crystal  space group  system  lab value  functional  remark  result
willemite-II Si3N4  -  point defect C_N, 1 in 16  -  WC  -  net spin moment of the cell 1 μB; largest spin moment on one atom 0.365 μB
La3YO6  Cm  neutral point defect v_La (site 2 of 3), 30-atom cell  -  r2SCAN+rVV10  -  net spin moment of the cell 3 μB; largest spin moment on one atom 0.349 μB
CoCu2(110) surface  Fm-3m  3.9 Å film  -  GGA-PBEsol  -  work function 3.85 eV
VMn  Pm-3m  neutral V vacancy, 32-atom cell  -  LDA  doubtful: the average over energy may be far from the value at the Fermi level itself, and can even change the other way  density of states within about 0.4 eV of the Fermi level 0.671 states/eV per atom
AlAg  P4/mmm  -  AlAg (R-3m): volume 17.18 Å³/atom (diffraction)  GGA-PBE  -  volume 17.0 Å³/atom
Nb5Se4  I4/m  neutral point defect v_Nb (12-fold site), 27-atom cell  -  optB88-vdW  -  density of states within about 0.4 eV of the Fermi level 0.590 states/eV per atom
Mn2CoNiP2(010) surface  P2_1/m  6.8 Å film  -  revPBE  -  theoretical band gap 0.00 eV
ZnAg3  P6_3/mmc  point defect Cu_Zn, 16.7% Cu  -  LDA (VWN)  doubtful  density of states within about 0.4 eV of the Fermi level 0.267 states/eV per atom
ScInO3(0001) surface  R-3  14.2 Å film  -  LDA  -  ionization potential 6.52 eV
Ti2SiGe  C2/m  (010) surface, 5.5 Å film  -  GGA-PBE  -  surface energy 1.63 J/m2
B4SbAs3  P-43m  -  -  GGA-PBEsol  -  formation energy 0.12 eV/atom
LiAuCu  Imma  -  -  PW91  -  density of states within about 0.4 eV of the Fermi level 0.301 states/eV per atom
TaMoS2Se2  P-6m2  I substituting for Se, 1 in 8  -  PBE+D3(BJ)  doubtful  lattice constant c 12.30 Å
Au4Ag  R-3m  -  -  EAM (force field)  -  bulk modulus 150 GPa
BaSrPd4As4  C2/m  point defect Si_As (site 1 of 2), 1 in 12  -  GGA-PBE  -  density of states within about 0.4 eV of the Fermi level 0.466 states/eV per atom
delta′-NbN  P63/mmc  (10-10) surface, 5.2 Å film  -  PET-MAD-S 1.6 (machine-learned potential)  -  surface energy 2.23 J/m2
Tc3Ni  Pm-3m  -  -  GGA-PBEsol  -  formation energy -0.01 eV/atom
Ca3Ag3AsP2  P3  neutral P vacancy (next to 6 Ag and 3 Ca), 27-atom cell  -  GGA-PBEsol  -  theoretical gap between filled and empty levels 0.000 eV
PtNiSi2(110) surface  P4mm  9.2 Å film  -  RPBE  doubtful: it includes the strain energy of another functional's geometry  surface energy 0.44 J/m2
SrZnAlSi2  P3m1  (11-20) surface, 6.2 Å film  -  GGA-PBE  -  density of states within about 0.2 eV of the Fermi level 0.285 states/eV per atom
BiSbSe3  -  neutral point defect v_Bi in a sheet, 35-atom cell  -  r²SCAN  -  height between the outermost atoms 7.052 Å; mean outward shift of the defect site's first shell of neighbours 0.083 Å; largest shift of a host atom 0.292 Å
3R-WS2  -  two-dimensional crystal, 4 layers  WS2 (R3m): ionisation energy 5.74 eV (film, 1 layer)  r2SCAN+D3(BJ)-ATM  doubtful  ionization potential 5.24 eV
Cu2GaBSe4  I-4  -  -  PBE+D3(BJ)  -  bulk modulus 79 GPa
InAlO3  P6_3/mmc  -  -  PBE0@PBE  -  theoretical band gap 4.73 eV